{"compound": "PdAl3Bi3", "space_group": "I4mm, no. 107", "method": "OFR2", "remark": "doubtful: it includes the strain energy of another functional's geometry", "ΔHf [eV atom⁻¹]": -0.03}
{"compound": "Mo3S5Se", "space_group": "R3, no. 146", "method": "GFN1-xTB (tight binding)", "remark": "doubtful: it relaxed to a cell whose proportions differ from the given one's by over 8%", "average volume per atom [A^3/atom]": 19.0}
{"compound": "Rb2MgMnF6", "space_group": "P4/mmm, no. 123", "system": "+0.5% biaxial strain in the (001) plane", "method": "r²SCAN", "remark": "not the ground state", "net magnetic moment μ [μ_B/atom]": 0.50}
{"compound": "NaCdCl3", "space_group": "R-3, no. 148", "method": "HLE17", "electron effective mass [mₑ]": 0.58}
{"compound": "L10 CoPt", "system": "+4.5% biaxial strain in the (001) plane", "method": "GGA-PBEsol", "remark": "doubtful", "spin-orbit-induced magnetic anisotropy energy (positive for an easy axis) [meV atom⁻¹]": -0.213, "magneto-crystalline anisotropy energy (MAE) per volume (positive values favour an easy axis) [MJ/m³]": -2.557, "experiment": "unstrained CoPt (P4/mmm): magnetic anisotropy constant = 4.9 MJ/m³"}
{"compound": "Mn2Pt3Ni5", "space_group": "P4/mmm, no. 123", "method": "GGA-PBEsol", "net magnetic moment μ [μ_B/atom]": 0.99}
{"compound": "CoRuCu16", "space_group": "C2/m, no. 12", "method": "GGA-PBEsol", "DOS within ~0.4 eV of EF [states/eV per atom]": 0.683, "spin polarization near EF [%]": -29.67, "largest local magnetic moment (spin contribution) [Bohr magnetons]": 1.373}
{"compound": "Y4AlP5", "space_group": "I4/m, no. 87", "method": "PET-OMAD-S (machine-learned potential)", "remark": "without LO-TO splitting", "highest Γ-point phonon frequency [cm^-1]": 318}
{"compound": "C26H16O2", "space_group": "P2/c", "method": "HSE06+D3(BJ)", "computed band gap Eg [eV]": 3.35}
{"compound": "ZnTe", "space_group": "P6_3/mmc, no. 194", "method": "GGA-PBEsol", "a-axis length [Å]": 4.479, "unit-cell edge length c [Å]": 6.460, "D_calc [g/cm3]": 5.710, "⟨dNN⟩ [Å]": 2.586, "minimum first-shell distance around Te [Å]": 2.586, "first-shell Te bond distance (max.) [Å]": 2.586, "experiment": "ZnTe (zincblende, F-43m): density = 5.636 g/cm³"}
{"compound": "FeWS2Se2", "space_group": "C2/m, no. 12", "method": "r²SCAN", "remark": "doubtful: it includes the strain energy of another functional's geometry", "ΔHf [eV atom⁻¹]": -0.38}
{"compound": "Mg4La4BiSb3O2", "space_group": "Amm2", "method": "r²SCAN", "Debye temperature from elastic wave velocities [K]": 295.3}
{"compound": "GeSbTe3", "space_group": "R3m, no. 160", "system": "+4.5% biaxial strain in the (0001) plane, other dimensions held", "method": "rev-vdW-DF2", "DOS within ~0.2 eV of EF [states/eV per atom]": 0.762, "average in-plane normal stress (+ tensile, − compressive) [GPa]": 3.244}
{"compound": "VCrFe4", "space_group": "F-43m, no. 216", "method": "SCAN", "remark": "doubtful", "net magnetic moment μ [μ_B/atom]": 1.89}
{"compound": "Zr2Ti2Ru3N7", "space_group": "R3m", "system": "-1% biaxial strain in the (0001) plane", "method": "PET-MAD-S 1.6 (machine-learned potential)", "average volume per atom [A^3/atom]": 10.2}
{"compound": "Lu4Pd5In", "space_group": "P4/mmm, no. 123", "method": "BLYP", "DOS within ~0.2 eV of EF [states/eV per atom]": 0.551}
{"compound": "MnRuCl6", "space_group": "C2/m, no. 12", "system": "on the lattice of MnRuBr6", "method": "HSE", "largest local magnetic moment (spin contribution) [Bohr magnetons]": 4.590}
{"compound": "ScTi4Mg5", "space_group": "P4/mmm", "method": "PET-OMat-S (machine-learned potential)", "lowest optical-branch frequency at the BZ center (negative for an imaginary mode) [cm^-1]": 60.89}
{"compound": "MnRu2In3", "space_group": "P4/mmm, no. 123", "method": "HSE", "computed band gap Eg [eV]": 0.00}
{"compound": "ordered Hf0.75Zr0.25S2", "space_group": "P2/m, no. 10", "method": "HSE06+D3", "energy relative to the R-3m ordering [meV atom⁻¹]": -0.030}
{"compound": "ordered Sn0.4Ge0.6Se0.6Te0.4", "space_group": "R-3m, no. 166", "method": "r²SCAN+rVV10", "remark": "doubtful: the gap is so narrow that the bands may be crossed or inverted", "computed Eg^dir [eV]": 0.035}
{"compound": "Sr2CaCoS6", "space_group": "P2_1/c, no. 14", "method": "PET-OMat-S (machine-learned potential)", "lowest optical-branch frequency at the BZ center (negative for an imaginary mode) [cm^-1]": 44.87}
{"compound": "ZrSnTeS3", "system": "two-dimensional structure", "method": "r²SCAN", "a-axis length [Å]": 3.700, "lattice parameter b [Å]": 6.667, "⟨dNN⟩ [Å]": 2.590, "thickness between the outermost atoms [Å]": 3.378}
{"compound": "TaTi5Fe2", "space_group": "P-4m2, no. 115", "method": "r²SCAN", "DOS within ~0.2 eV of EF [states/eV per atom]": 1.278}